First-principles data

formula  space group  case  expt.  theory  result
AuCOBr  Pmmn  -  -  SOGGA11-X  theoretical direct gap Eg,dir 6.365 eV
AlBN2  Cm  -  -  HSE12  theoretical direct gap Eg,dir 5.196 eV
GaAlO3  R3m  -  GaAlO3 (alloy, R-3c): band gap = 6.45 eV (film, XPS energy-loss onset)  rev-vdW-DF2  theoretical direct gap Eg,dir 1.933 eV
ZnV2O6  Amm2  +2% biaxial strain in the (001) plane, other dimensions held  unstrained ZnV2O6 (C2/m): smallest direct gap = 2.6 eV (powder, diffuse reflectance)  HSE06  theoretical direct gap Eg,dir 3.406 eV
GeSi2  I41/amd  at 1 GPa  -  PBEsol  theoretical direct gap Eg,dir 0.342 eV
BaMn2Bi2  I4/mmm  at 0.5 GPa  BaMn2Bi2 (I4/mmm): ordered moment = 3.83 μB (for Mn, at 4 K, by neutron diffraction, on a single crystal)  HISS  theoretical direct gap Eg,dir 1.018 eV; largest local magnetic moment (spin contribution) 4.684 μ_B
ordered Na2AgP0.5Sb0.5  Amm2  -  -  r2SCAN+SOC  theoretical direct gap Eg,dir 0.944 eV
SrTlAlTeSe3  Aem2  -  -  HSE06  theoretical direct gap Eg,dir 1.081 eV
Sr2TaNbO7  Cm  -1.5% biaxial strain in the (001) plane  -  B1WC  theoretical direct gap Eg,dir 5.808 eV
aluminium antimonide  F-43m  -3% uniaxial strain along [111]  unstrained AlSb (zincblende, F-43m): smallest direct gap = 2.22 eV (298 K, electroreflectance)  LMBJ  theoretical direct gap Eg,dir 1.928 eV
ceria (ceric oxide)  Fm-3m  +1% biaxial strain in the (001) plane  unstrained CeO2 (cubic fluorite, Fm-3m): smallest direct gap = 3.27 eV (powder, UV-vis absorption)  HSE06  theoretical direct gap Eg,dir 3.560 eV
MgPbF6  R-3  -  -  optB88-vdW  theoretical direct gap Eg,dir 2.594 eV
gallium(I) iodide  C2/m  -  -  HSE06+D3(BJ)  theoretical direct gap Eg,dir 1.207 eV
pyrite platinum dinitride  -  +2.4% biaxial strain in the (001) plane  -  LDA  theoretical direct gap Eg,dir 1.102 eV
scheelite-type yttrium vanadate  I41/a  -3% biaxial strain in the (100) plane  unstrained YVO4 (I41/amd): band gap = 3.7 eV (host lattice of activated phosphor)  r2SCAN+D3(BJ)  theoretical direct gap Eg,dir 3.055 eV
LaBiSc2O6  R3  -  -  CAM-B3LYP+SOC  theoretical direct gap Eg,dir 6.816 eV; GH 63.36 GPa; VRH-averaged elastic modulus E 159.8 GPa; second-order elastic constant C11 247.3 GPa; second-order elastic constant C12 109.7 GPa; second-order elastic constant C13 51.34 GPa
ordered MgS0.75Te0.25  R3m  -  -  HSE06  theoretical direct gap Eg,dir 2.097 eV
ordered Sr0.5Ba0.5TiN2  P4mm  -  -  r2SCAN  theoretical direct gap Eg,dir 1.206 eV
Mg2GeO4  Imma  at 4 GPa  Mg2GeO4 (spinel, Fd-3m): optical gap = 5.1 eV (film, spectroscopic ellipsometry)  HLE16  theoretical direct gap Eg,dir 4.002 eV
Cs2CaCd2S4  C2/m  +1.2% uniaxial strain along [100]  -  vdW-DF3-opt1  theoretical direct gap Eg,dir 1.834 eV
GaAlAs2  Pmm2  on the lattice of GaAlP2  -  HSE06  theoretical direct gap Eg,dir 1.826 eV
SiSSe  C2/m  at 3 GPa  -  RS-DDH  theoretical direct gap Eg,dir 3.895 eV
alpha-Bi2SeO5  Aem2  +3% biaxial strain in the (001) plane  -  M06-HF  theoretical direct gap Eg,dir 10.46 eV
InMoO4F  C2/m  -3% uniaxial strain along [001]  -  HSE06  theoretical direct gap Eg,dir 5.611 eV
shirokshinite (K0.5Na0.5MgSi2O5F)  -  -4.5% uniaxial strain along [100]  -  HSE06  theoretical direct gap Eg,dir 7.260 eV
In2GaAl2N5  R3m  +1% uniaxial strain along [1-100]  -  HSE06  theoretical direct gap Eg,dir 1.904 eV
calcium magnesium dioxide  Pmmn  +0.8% biaxial strain in the (001) plane  -  DD-RSH-CAM  theoretical direct gap Eg,dir 7.471 eV
ordered Ge0.625Si0.375  R3m  +2.4% uniaxial strain along [11-20], other dimensions held  -  r2SCAN  theoretical direct gap Eg,dir 0.683 eV
ordered Hf0.75Ti0.25O2  C2/m  -2.4% biaxial strain in the (001) plane, other dimensions held  -  LDA  theoretical direct gap Eg,dir 2.689 eV
SnGeSi4  I-4m2  +1.2% shear strain between [110] and [001]  -  GAM  theoretical direct gap Eg,dir 0.480 eV
AgScSe2  I-42d  -  -  LDA  theoretical direct gap Eg,dir 1.914 eV
ZnHfO3  R-3  -  -  HSE06  theoretical direct gap Eg,dir 6.024 eV